DFT results

In the lab, CdSiP2 (I-42d) shows a size of the birefringence of 0.05 (at 1060 nm, optically negative) and a refractive index of 3.414 (at 632.8 nm, in the basal plane, 300 K). Calculations on CdSiP2 in I-42d with an independent-particle absorption spectrum (r2SCAN+rVV10, shifted to HSE06's gap) yield a maximum theoretical power conversion efficiency (PCE) of a solar absorber layer 30 nm thick of 1.92 %, a computed absorption onset offset E_onset − E_g of 0.73 eV, a birefringence Δn at 589 nm of 0.031 and a n(589 nm) of 3.36.
Calculations on indium aluminum phosphide (In₃AlP₄) in I4̄2m with an independent-particle absorption spectrum (r2SCAN+rVV10, shifted to HSE06's gap) yield a maximum theoretical power conversion efficiency (PCE) of a solar absorber layer 30 nm thick of 5.4 %, a computed absorption onset offset E_onset − E_g of 0.06 eV, a birefringence Δn at 589 nm of 0.024 and a n(589 nm) of 3.35.
As measured, CdTe (F-43m) has a refractive index of 2.7 (zincblende, 298 K). Calculations on cadmium telluride with an independent-particle absorption spectrum (r2SCAN, shifted to G0W0's gap) yield a maximum theoretical power conversion efficiency (PCE) of a solar absorber layer 30 nm thick of 7.45 %, a computed absorption onset offset E_onset − E_g of 0.03 eV, a birefringence Δn at 589 nm of 0.000 and a n(589 nm) of 2.94.
As measured, InP (F-43m) has a refractive index of 3.29 (at 1000 nm). Calculations on indium phosphide with an independent-particle absorption spectrum (r2SCAN+rVV10, shifted to HSE06's gap) yield a maximum theoretical power conversion efficiency (PCE) of a solar absorber layer 30 nm thick of 8.6 %, a computed absorption onset offset E_onset − E_g of 0.04 eV, a birefringence Δn at 589 nm of 0.000 and a n(589 nm) of 3.40.
Calculations on DySb3S6 in P21/m with an independent-particle absorption spectrum (r2SCAN+rVV10, shifted to HSE06's gap) (remark: 4f levels left out) yield a maximum theoretical power conversion efficiency (PCE) of a solar absorber layer 30 nm thick of 12.8 %, a computed absorption onset offset E_onset − E_g of 0.09 eV, a birefringence Δn at 589 nm of 0.752 and a n(589 nm) of 4.19.
Calculations on molybdenum oxytribromide in P2₁/c with an independent-particle absorption spectrum (r2SCAN+U+rVV10) yield a maximum theoretical power conversion efficiency (PCE) of a solar absorber layer 30 nm thick of 10.0 %.
With an independent-particle absorption spectrum (r2SCAN+rVV10, shifted to HSE06's gap), we obtain for HgIn4P4S in R3m a maximum theoretical power conversion efficiency (PCE) of a solar absorber layer 30 nm thick of 8.5 %, a computed absorption onset offset E_onset − E_g of 0.08 eV, a birefringence Δn at 589 nm of 0.110 and a n(589 nm) of 3.28.
With an independent-particle absorption spectrum (r2SCAN+rVV10, shifted to HSE06's gap), we obtain for manganese indium aluminum sulfide (MnInAlS₄) in R3m a maximum theoretical power conversion efficiency (PCE) of a solar absorber layer 30 nm thick of 2.18 %, a computed absorption onset offset E_onset − E_g of 0.77 eV, a birefringence Δn at 589 nm of 0.220 and a n(589 nm) of 2.54.
Calculations on Cs3Mo2Br9 in P63/mmc with an independent-particle absorption spectrum (r2SCAN+U+rVV10) yield a maximum theoretical power conversion efficiency (PCE) of a solar absorber layer 30 nm thick of 0.4 %.